Formula, Space group, Case, Functional, Average volume per atom [Å^3/atom], lab value
Mo₄MnFeB₄, P4/m, +2% biaxial strain in the (001) plane, DFT-PBEsol, 10.5, -
diamond cubic Si, -, -, GFN1-xTB (tight binding), 22.0, "volume 20.02 Å³/atom (300 K, diffraction)"
B2 CoFe, Pm-3m, +2.4% uniaxial strain along [001], SevenNet-l3i5 (machine-learned potential), 11.4, unstrained CoFe (Pm-3m): volume 11.66 Å³/atom (diffraction)
PdTe₂, P-3m1, at 3 GPa, optB88-vdW, 25.2, "PdTe2 (P-3m1) at ambient pressure: volume 23.90 Å³/atom (113 K, diffraction)"
rock-salt TiN, -, +0.5% uniaxial strain along [001], MEAM (force field), 9.6, unstrained TiN (Fm-3m): volume 9.49 Å³/atom (diffraction)
Al₂B₂N₃P, Cm, -, DFT (LDA), 10.5, -
zinc-blende ZnSe, -, -3% biaxial strain in the (001) plane, DFT-r2SCAN, 21.9, unstrained ZnSe (F-43m): volume 22.76 Å³/atom (diffraction)
TaCuAl, Amm2, at 2 GPa, EAM (force field), 15.0, -
face-centered cubic Ru, -, -, RPBE, 14.0, Ru (P63/mmc): volume 13.57 Å³/atom (diffraction)
RbLuAsI, R3m, -, DFT-PBEsol, 32.9, -
ordered Ga₀.₇₅Al₀.₂₅As, Cm, Cm order with 46% unlike pairs, PET-OMat-S (machine-learned potential), 23.7, -
ordered Sn₀.₁₂₅Si₀.₈₇₅, Amm2, -2% biaxial strain in the (001) plane, LAK, 21.6, -
Na₄SnO₄, P-1, -, DFT-PBEsol, 15.0, "volume 15.05 Å³/atom (293 K, diffraction)"
Bi₂YScO₆, P3m1, -, DFT-r2SCAN, 13.9, -
ordered PbS₀.₂Te₀.₈, I4/mmm, -0.75% biaxial strain in the (001) plane, PET-OMat-S (machine-learned potential), 33.4, -
HfWTi₂O₈, Cm, +4.5% uniaxial strain along [010], MACE-MPA-0 (machine-learned potential), 13.8, -